First-principles data

Calculations on SbB3N4 (P-6m2) with rev-vdW-DF2 yield a D_calc of 3.854 g/cm^3, an average nearest-neighbor distance of 1.737 angstrom, a cell length a of 3.007 angstrom, a c of 11.57 angstrom and a ⟨d_NN⟩ (Sb site, 3-fold coordination) of 1.736 angstrom. With DFT (PBE), we obtain for ordered Cd₀.₂Zn₀.₈S (I4̄m2) a single-crystal elastic constant C13 of 54.46 GPa, a single-crystal elastic constant C33 of 91.78 GPa, a single-crystal elastic constant C44 of 38.44 GPa, a Voigt-Reuss-Hill Poisson ratio ν_VRH of 0.311, a longitudinal sound velocity v_l (polycrystalline) of 4.988 km/s and an aggregate shear-wave velocity V_S of 2.611 km/s. Calculations on MgCdZnSe₃ (P3m1) with DFT (PBE) yield a calculated direct band gap of 1.040 eV. Calculations on Fe₃AsO₄F₃ (R3) with PBE+U yield a magnetization M of 0.00 μ_B/atom. Calculations on rock-salt YN (Fm-3m) (-4.5% uniaxial strain along [110]) with MACE-MPA-0 (machine-learned potential) yield an atomic volume of 14.4 Å³ per atom. Measurements on unstrained YN (Fm-3m) find a volume of 14.50 Å³/atom (diffraction). Calculations on Sc3Ga2N5 (C2/m) with WC yield a m_e* of 0.47 m_e. Calculations on a free-standing 2D crystal of As (in-plane uniaxial ε = +3%, ⊥ shortest lattice translation) with DFT (LDA) yield an ionization potential (IP) of 4.27 eV. With PET-OMAD-S (machine-learned potential), we obtain for ZnSnNAs (R3m) a wavenumber of the lowest-lying optical phonon at the Brillouin zone centre (negative if imaginary) of 63.73 cm^-1. With PET-OMat-S+D3(BJ) (machine-learned potential), we obtain for ordered Ba₀.₅Ca₀.₅ZrO₃ (Imm2) (+3% shear deformation between [001] and [010]) a strain energy of 3.204 meV/atom and a shearing stress of 2.429 GPa. Calculations on ScInAl₂As₄ (P3m1) with DFT (LDA) yield an atomic volume of 24.8 Å³ per atom. With PBE+D3(BJ)+U, we obtain for MgZnO2 (Pmc21) (-1% uniaxial strain along [100]) a calculated band gap E_g of 2.65 eV. When Mg0.5Zn0.5O (alloy) is measured, the band gap is 4.5 eV (film, metastable solid solution). With DFT (PBEsol), we obtain for Ca₂SnO₄ (Pbam) (+2.4% shear deformation between [100] and [010]) a strain energy of 1.664 meV/atom and a shearing stress of 1.705 GPa. Calculations on ordered Rb₀.₆Na₀.₄Br (I4/mmm) with DFT (PBEsol) yield a calculated direct band gap of 3.701 eV. With PET-OMat-S (machine-learned potential), we obtain for CaCdSn₂ (P4/mmm) (-1.2% (001) biaxial strain) an atomic volume of 25.9 Å³ per atom. With GW (G0W0@PBEsol), we obtain for La₂O₂Te (I4/mmm) a calculated direct band gap of 3.615 eV. Calculations on LaHfNO₂ (Pmma) (with the lattice vectors of LaTiNO₂) with DFT (PBE) yield a calculated direct band gap of 1.211 eV. Experiment gives unstrained LaHfNO2 (Pnma) a band gap of 3.35 eV. With DFT (PBEsol), we obtain for YNbCS (R3m) (3 GPa) a DOS near E_F (about ±0.2 eV) of 0.274 states/eV per atom and a mean Fermi velocity ⟨v_F⟩ of 3.557 10⁵ m/s. With DFT (PBEsol), we obtain for Ag₅In₄Sn (Cm) an atomic volume of 20.8 Å³ per atom. Calculations on ZrSSe (P3m1) with GLLB-SC yield a calculated band gap E_g of 1.20 eV. In experiments on ZrSSe (P-3m1), the band gap is 1.46 eV (single crystal, n-type, approximate). Calculations on 21R-SiC (R3m) with WC yield a harmonic mean of the directional hole effective masses of 0.634 m_e. Measurements on SiC (4H, P63mc) find a hole mass of 1 m_e (300 K). With WC, we obtain for WP (Fm-3m) (at 10 GPa) (remark: doubtful: it includes the strain energy of another functional's geometry) an enthalpy difference with respect to the WC-type structure of 855.0 meV/atom. With LDA (VWN), we obtain for ordered Hf₀.₂Zr₀.₄Ti₀.₄N (R3̄m) (uniaxial strain ε = +2% along [0001]) a calculated band gap E_g of 0.00 eV. Calculations on Cd3SSe2 (Immm) with DFT (LDA) yield a modulus of rigidity (Hill average) of 36.48 GPa, a Young's modulus (Voigt–Reuss–Hill average) of 94.81 GPa, a Voigt-Reuss-Hill Poisson ratio ν_VRH of 0.299, a longitudinal sound velocity v_l (polycrystalline) of 4.291 km/s, an aggregate shear-wave velocity V_S of 2.296 km/s and an elastic-constant Debye temperature T_D of 276.4 K. Calculations on VMoB₄ (P6̄m2) with PET-OMat-S (machine-learned potential) yield a formation energy from the elements of -0.52 eV/atom. With PET-OMAD-S+D3(BJ) (machine-learned potential), we obtain for Se₂S (C2) ((001) in-plane biaxial strain of -3%, no out-of-plane cell relaxation) (remark: doubtful: it relaxed to a cell whose proportions differ from the given one's by over 8%) a strain energy of 8.306 meV/atom and an average in-plane stress (tensile positive) of -2.369 GPa. With DFT (PBE), we obtain for SrLaInO₄ (I4mm) a m_e* of 0.37 m_e. Calculations on Ti₃MoSi₃Ge (Pm) (uniaxial [100] strain of -3%, laterally clamped) with DFT (r2SCAN) yield a DOS near E_F (about ±0.2 eV) of 0.510 states/eV per atom, a strain energy of 8.444 meV/atom and a uniaxial stress σ (positive in tension) of -6.152 GPa. With DFT (r2SCAN), we obtain for ordered KTa₀.₅Nb₀.₅O₃ (P4/mmm) a calculated band gap E_g of 1.98 eV. Experiment gives KTa0.5Nb0.5O3 (alloy) a band gap of 3.6 eV. Calculations on beta-Si₃N₄ (3 GPa) with DFT (PBEsol) yield a volume change of -1.200 %. Calculations on rhombohedral BaTiO3 (R3m) with rSCAN yield a ΔE relative to P4mm of 0.07 meV/atom. Calculations on MnPS₃ (C2/m) (+1.6% (001) biaxial strain) with optB88-vdW yield a magnetization M of 0.00 μ_B/atom. With SevenNet-l3i5 (machine-learned potential), we obtain for TiIn₃O₆ (R3) a single-crystal elastic constant C44 of 47.15 GPa.